* cubic Ni₂TiAl in Fm3̄m, No. 225: DFT-PBEsol E_form -0.64 eV per atom
* Cs2SnP2Se6 in P21/c: r2SCAN0 E_form -0.76 eV per atom
* Li2Pd3B in P4332: r2SCAN+D3 E_form -0.45 eV per atom
* L12 NbRh₃: optB88-vdW E_form -0.54 eV per atom
* B1 AgCl: DFT (LDA) E_form -0.51 eV per atom [experiment: formation enthalpy -127.1 kJ/mol (chlorargyrite, 298.15 K)]
* cubic Ag₂MoO₄ in Fd3̄m, No. 227: DFT-r2SCAN E_form -1.30 eV per atom [experiment: formation enthalpy -839.3 kJ/mol]
* zircon-type LuPO4 in I41/amd: DFT-HSE06 E_form -3.14 eV per atom [experiment: formation enthalpy -1956 kJ/mol (powder, 298.15 K, oxide-melt solution calorimetry)]
* NaB15 in Imma: rev-vdW-DF2 E_form -0.06 eV per atom
* hexagonal Ti₅Si₃ in P6₃/mcm, No. 193: HSEsol E_form -0.87 eV per atom [experiment: formation enthalpy -580 kJ/mol, or -0.75 eV/atom (298 K)]
* orthorhombic Ba₃Gd₂P₄S₁₆ in Pbcn, No. 60: r2SCAN0 E_form -1.45 eV per atom
* CuSCN in Pbca: r2SCAN+rVV10 E_form 0.14 eV per atom
* AlB2-type CrB₂: r2SCAN+D4 E_form -0.39 eV per atom [experiment: formation enthalpy -119 kJ/mol (at 298 K, by solute-solvent drop calorimetry)]
* Cs2MgGe3Se8 in P212121: DFT-PBE E_form -0.73 eV per atom
* orthorhombic SbSeI in Pnma, No. 62: DFT-PBE E_form -0.32 eV per atom [experiment: formation enthalpy -77.31 kJ/mol (powder, 298 K, electromotive force)]
* yellow-phase CsSnI3 in Pnma: DFT-PBE E_form -0.97 eV per atom
* double perovskite Ca₃WO₆: SCAN E_form -3.06 eV per atom [experiment: formation enthalpy -2930.5 kJ/mol (298 K)]
* 211 MAX phase Nb₂AlC: HSE06+D3 E_form -0.65 eV per atom
* monoclinic TaCl₄ in C2/m, No. 12: revTPSS E_form -1.31 eV per atom [experiment: formation enthalpy -705 kJ/mol (monoclinic, 298 K)]
* alpha-Mg₂SiO₄: DFT (LDA) E_form -3.16 eV per atom [experiment: formation enthalpy -512.9 kcal/mol (forsterite, 298 K)]
* delafossite CuAlO₂ in R3̄m, No. 166: HSEsol E_form -2.27 eV per atom
* MnP-type CoP: revPBE+D3 E_form -0.78 eV per atom [experiment: formation enthalpy -35 kcal/mol (298 K)]
* marcasite-type OsP₂ in Pnnm, No. 58: DFT-HSE06 E_form -0.69 eV per atom [experiment: formation enthalpy -33 kcal/mol (298 K)]
* HgF in I4/mmm: vdW-DF3-opt2 E_form -1.26 eV per atom [experiment: formation enthalpy -485 kJ/mol for Hg2F2]
* CrB-type YSi in Cmcm: RPBE E_form -0.83 eV per atom [experiment: formation enthalpy -135 kJ/mol (298 K)]